{"compound": "Sc4Ag4AlGa3", "space_group": "Imm2, #44", "method": "MACE-MPA-0 (machine-learned potential)", "atomic volume [Å3/atom]": 18.9}
{"compound": "Sc5AgS8", "space_group": "F-43m", "method": "PET-MAD-S 1.6 (machine-learned potential)", "atomic volume [Å3/atom]": 22.1}
{"compound": "K3AlP2", "space_group": "Ibam, #72", "system": "+0.8% (001) biaxial strain", "method": "PET-MAD-S 1.6 (machine-learned potential)", "atomic volume [Å3/atom]": 29.3, "measured": "unstrained K3AlP2 (P-1): volume 29.67 Å³/atom (diffraction)"}
{"compound": "InAl5N6", "space_group": "R3, #146", "method": "HSE06", "atomic volume [Å3/atom]": 11.1}
{"compound": "NbAs2", "space_group": "C2/m", "system": "+1.5% biaxial strain in the (001) plane", "method": "r²SCANh+SOC", "atomic volume [Å3/atom]": 18.4, "measured": "unstrained NbAs2 (C2/m): volume 18.01 Å³/atom (295 K, diffraction)"}
{"compound": "Pr2Co3CuB4", "space_group": "C222, #21", "method": "PBEsol", "atomic volume [Å3/atom]": 12.1}
{"compound": "ZrTi2Se6", "space_group": "R-3, #148", "method": "r²SCAN+D3(BJ)", "atomic volume [Å3/atom]": 23.1}
{"compound": "Sr2GeO4", "space_group": "P21/m, #11", "system": "pressure: 6 GPa", "method": "r²SCAN+D3(BJ)-ATM", "atomic volume [Å3/atom]": 14.2}
{"compound": "HfSe2", "space_group": "R-3m", "method": "PET-OMat-S+D3(BJ) (machine-learned potential)", "atomic volume [Å3/atom]": 25.0}
{"compound": "Mg4CdZnS6", "space_group": "P2/m, #10", "method": "r2SCAN", "atomic volume [Å3/atom]": 17.9}
{"compound": "SrAuH3", "space_group": "R3m, #160", "method": "LDA", "remark": "doubtful: it relaxed to a cell whose proportions differ from the given one's by over 8%", "atomic volume [Å3/atom]": 12.9}
{"compound": "BaZnO2", "space_group": "Cmcm, #63", "system": "-1% (010) biaxial strain", "method": "rigid-ion Morse (force field)", "atomic volume [Å3/atom]": 15.3, "measured": "unstrained BaZnO2 (P3121): volume 16.84 Å³/atom (diffraction)"}
{"compound": "LiCaBN2", "space_group": "I-4m2, #119", "method": "HSE06", "atomic volume [Å3/atom]": 16.2}
{"compound": "CsYTlInI6", "space_group": "R3, #146", "method": "PBEsol", "atomic volume [Å3/atom]": 47.1}
{"compound": "Pb2Zn2SSe3", "space_group": "R3m, #160", "method": "HISS+SOC", "atomic volume [Å3/atom]": 28.7}
{"compound": "LiIBr2", "space_group": "P63/mmc", "method": "HISS", "atomic volume [Å3/atom]": 31.1}